[optB88-vdW] 1T-hafnium disulfide (space group P-3m1, trigonal), nanosheet, 1L: conduction band minimum below the vacuum level = 5.32 eV
[DFT-PBEsol] gallium telluride (GaTe), neutral V_Ga in a sheet, 36-site supercell, μ_Te at the Te-rich limit: ΔE_f = 1.46 eV
[PET-OMAD-S (machine-learned potential)] (110) zinc-blende cadmium selenide surface (space group F-43m, cubic), d_slab = 6.5 Å: γ_surf = 0.37 J/m²
[DFT (r2SCAN)] (110) CsCl-type RuTi surface, d_slab = 4.4 Å: work function Φ = 4.44 eV
[DFT-PBEsol] CoFe (space group P2_1/m, monoclinic): magnetic moment = 2.15 Bohr magnetons per atom [experiment: Fe0.5Co0.5 (Pm-3m): saturation moment per atom 2.42 μB (magnetization)]
[DFT-PBE] Be5Fe2Al4 (space group C2/m, monoclinic), Li_Be (site 3 of 3), 1/15 substitution: a-axis lattice constant = 7.586 Å, b = 4.391 Å, cell length c = 7.852 Å, average bond length at the dopant site (6 nearest neighbors) = 2.287 Å, volume change per atom = 1.263 %
[DFT-PBEsol] (100) WOS surface (space group Cmmm, orthorhombic), d_slab = 10.4 Å: work function Φ = 4.61 eV
[hybrid DFT (HSE06)] YAgTe2 (space group P-42_1m, tetragonal): computed minimum vertical band gap = 1.621 eV
[PET-OMAD-S (machine-learned potential)] TaW3 (space group R-3m): min. optical phonon freq. at Γ (imag. as negative) = 134.7 cm⁻¹
[DFT (r2SCAN)] (11-20) ScGaO3 surface (space group R3c, rhombohedral), d_slab = 7.7 Å: conduction band minimum below the vacuum level = 3.55 eV
[DFT-PBE] Ti3Al5 (space group Pmmm, orthorhombic), neutral V_Al (site 3 of 4), 32-site supercell, μ_Al at the Al-rich limit (remark: doubtful: it includes the strain energy of another functional's geometry): ΔE_f = 1.71 eV
[HSEsol] GaAlTe2, Zn substituting for Ga in a sheet, under -0.8% of biaxial strain in its plane, 1 in 9 (remark: doubtful): ionization potential = 5.64 eV
[DFT (LDA)] BeCd4Se2Te3 (space group Cm, monoclinic): harmonic average of the effective mass of holes over crystal directions = 0.161 m₀
[GW (G0W0 from PBE)] B1 lithium chloride: computed bandgap = 9.03 eV [experiment: band gap 9.4 eV (rock salt, mostly low-temperature values)]
[rev-vdW-DF2] Ni2SbPS6 (space group P31m, trigonal), nanosheet, 1L: largest atomic spin magnetic moment = 0.583 μ_B
[rev-vdW-DF2] WMoSeTe3 (space group P3m1), neutral W-on-Se antisite, 24-atom cell: average outward relaxation of the first-neighbor shell around the defect = -0.170 Å, largest displacement of a host atom = 0.172 Å
[LAK] (11-20) rhombohedral germanium telluride surface, d_slab = 4.2 Å: computed bandgap = 0.64 eV [experiment: bulk GeTe (R3m): optical gap 0.5 eV]
[DFT-PBEsol] (100) ScAg2 surface (space group I4/mmm, tetragonal), d_slab = 8.9 Å: computed bandgap = 0.00 eV
[HSEsol] SrSnP, (001)-cut slab, film thickness ~9 Å, plane indexed on the ordered lattice, In replacing the outermost Sn atoms: computed bandgap = 0.58 eV
[DFT (r2SCAN)] Hf3Nb5C2N6 (space group Amm2, orthorhombic): density of electronic states g(E) within roughly 0.4 eV on either side of the Fermi level = 0.314 states/eV per atom
[PBE+D3(BJ)] LaBiO2I2 (space group P4mm, tetragonal), nanosheet, 2 layers thick: mean nearest-neighbour (NN) spacing = 2.725 Å, geometric thickness (center to center of the outermost atoms) = 15.27 Å, mean layer spacing = 9.100 Å
[DFT-PBEsol] Mg3ZnO4 (space group Pm-3m, cubic), neutral V_Mg, 32-atom simulation cell (remark: doubtful): net spin magnetic moment per cell = 0.444 μ_B, largest atomic spin magnetic moment = 0.032 μ_B
[DFT (LDA)] nickel (Ni), neutral Ni_i, 27-atom cell, chemical potentials of the pure elements: ΔE_f = 6.07 eV
[DFT-PBEsol] GeSb2Se4 (space group R-3m, rhombohedral), neutral V_Se (next to 3 Ge and 3 Se), 28-atom simulation cell: density of electronic states g(E) within roughly 0.4 eV on either side of the Fermi level = 0.364 states/eV per atom